{"compound": "MgCu2O4", "space_group": "Pmna", "method": "TASK", "theoretical smallest direct gap [eV]": 1.244}
{"compound": "Ba2TlRbBr6", "space_group": "R3", "system": "on the lattice of KTlBa2Br6", "method": "SOGGA11-X", "theoretical smallest direct gap [eV]": 6.571}
{"compound": "ZnGaInO4", "space_group": "R3m", "system": "-1.5% uniaxial strain along [11-20]", "method": "optPBE-vdW", "theoretical smallest direct gap [eV]": 1.093, "experiment": "unstrained ZnGaInO4 (R-3m): band gap = 3.27 eV (powder, optical gap)"}
{"compound": "GeO2", "space_group": "Pa-3", "method": "HSE06", "theoretical smallest direct gap [eV]": 3.188, "experiment": "GeO2 (rutile, P42/mnm): band gap = 4.6 eV"}